crystal & symmetry & system & functional & remark & result & measured \\
\hline
monoclinic As4 La2 Sr3 & #12 & - & r2SCAN & - & magnetization M 0.0 μB per atom & - \\
Al2Sn2O5 & I4/mmm & - & r²SCAN+rVV10 & - & magnetization M 0.0 μB per atom & - \\
monoclinic Pb6 S5 & #12 & - & r²SCAN+rVV10 & - & E_f -0.5 eV atom⁻¹ & - \\
trigonal Ca1 Ir3 & #156 & - & r2SCAN & - & V/N 17 Å3/atom & - \\
triclinic Ga1 Nb1 O6 Ru1 & #2 & - & r2SCAN & - & E_f -2.1 eV atom⁻¹ & - \\
tetragonal F7 Fe1 Zr1 & #86 & - & r²SCAN+U+rVV10 & the magnetic order is undecided & magnetization M 0.0 μB per atom & - \\
trigonal Li1 N2 Sc1 Zn1 & #156 & - & the RPA on the bulk modulus (on r²SCAN's orbitals) & - & bulk modulus in the random-phase approximation 174 GPa & - \\
orthorhombic Cl3 Cr1 H4 N1 & #62 & - & r²SCAN+rVV10 & - & density 2.46 g/cm³; formation energy ΔEcp relative to the most competing phases -10 meV/atom; cohesive energy (E_coh) 3.39 eV atom⁻¹ & - \\
InGa3N4 & Pmn21 & - & HSE06 & - & calculated band gap 2.4 eV & InGa3N4 (alloy, P63mc): band gap = 2.55 eV (film, 105 nm, 295 K, optical transmission) \\
tetragonal Ag1 F4 Na1 & #140 & - & r2SCAN & - & magnetization M 0.0 μB per atom & - \\
trigonal elemental bismuth (Bi) & #164 & no spin & optB86b-vdW & - & density 9.35 g/cm³; density of states at the Fermi level 0.284 per eV per atom & Bi (A7, R-3m): density = 9.8 g/cm³ (293 K) \\
MgTiCo2B8 & Amm2 & - & r2SCAN & - & E_f -0.4 eV atom⁻¹ & - \\
Ni3V2O6 & C2/m & - & r2SCAN & - & magnetization M 0.0 μB per atom & - \\
hexagonal Nb6 Sn5 & #194 & - & r2SCAN & - & magnetization M 0.0 μB per atom & - \\
PdHfF6 & R-3 & - & r2SCAN & - & density 5.45 g/cm³; formation energy ΔEcp relative to the most competing phases 36 meV/atom; cohesive energy (E_coh) 5.01 eV atom⁻¹ & - \\
Zr2Te3F2 & P-1 & - & r²SCAN+rVV10 & - & V/N 26 Å3/atom & - \\
triclinic Ni2 O5 W1 & #2 & - & r²SCAN+rVV10 & - & E_f -1.8 eV atom⁻¹ & - \\
orthorhombic Ge1 Sc2 & #51 & - & r2SCAN & - & density 4.33 g/cm³; formation energy ΔEcp relative to the most competing phases 29 meV/atom; cohesive energy (E_coh) 4.77 eV atom⁻¹; density of states at the Fermi level 0.61 per eV per atom & - \\
orthorhombic Hf1 Ir1 Si1 & #62 & - & r2SCAN & - & magnetization M 0.0 μB per atom & - \\
MgAl2Se4 & P-3m1 & - & r2SCAN & - & density 3.79 g/cm³; formation energy ΔEcp relative to the most competing phases 27 meV/atom; cohesive energy (E_coh) 3.86 eV atom⁻¹ & - \\
monoclinic F2 N1 Ru1 & #12 & - & r²SCAN+rVV10 & - & E_f -1.3 eV atom⁻¹ & - \\
Fe2O(PO4) & C2/c & transition: Néel & HSE06 fit to orders, Monte Carlo & - & Néel temperature TN from a fit to HSE06 energies of magnetic orderings 353 K & Fe2O(PO4) (Pnma): Néel temperature = 250 K \\
Cu18Zn2O15 & I-4 & - & r²SCAN+rVV10 & - & density 6.07 g/cm³; formation energy ΔEcp relative to the most competing phases 57 meV/atom; cohesive energy (E_coh) 4.17 eV atom⁻¹; density of states at the Fermi level 0.00 per eV per atom & - \\
(100)-oriented tetragonal Ca4 P2 Te1 surface & #122 & - & r²SCAN+rVV10 & - & E_vac − E_VBM 4.4 eV & - \\
monoclinic Fe1 Hf1 Mn1 N3 & #7 & - & r2SCAN & - & density 7.77 g/cm³; formation energy ΔEcp relative to the most competing phases 27 meV/atom; cohesive energy (E_coh) 5.70 eV atom⁻¹ & - \\
Fe2TiO5 & Pm & - & r²SCAN+U & - & calculated band gap 2.1 eV & Fe2TiO5 (pseudobrookite, Cmcm): band gap = 2.3 eV \\
tetragonal Cr1 Ge2 & #140 & double counting: fixed, bands: pbesol, kelvin: 600 & PBEsol+DMFT at 600 K with a fixed double counting & - & magnetic-ion character at the poorer band edge in DMFT, set to 0 if gapless or if a wide band determines the gap 0.00 % & - \\
orthorhombic Ge1 Ni3 S5 & #19 & - & r²SCAN+rVV10 & - & maximum atomic magnetic moment μ_max 0.99 Bohr magnetons; spontaneous magnetization 0.00 T; energy advantage of parallel spin alignment over the best alternative arrangement -28 meV per magnetic atom & - \\
trigonal H7 Li10 Rh2 & #164 & - & r2SCAN & - & V/N 9 Å3/atom & - \\
monoclinic In5 S4 Sc1 & #10 & - & r²SCAN+rVV10 & - & magnetization M 0.0 μB per atom & - \\
Bi2CrS4 & P21/m & - & r²SCAN+rVV10 & - & density 6.24 g/cm³; formation energy ΔEcp relative to the most competing phases 52 meV/atom; cohesive energy (E_coh) 3.62 eV atom⁻¹; density of states at the Fermi level 0.06 per eV per atom & - \\
CoRuO2(BO3) & P21/c & - & r²SCAN+U & - & V/N 10 Å3/atom & - \\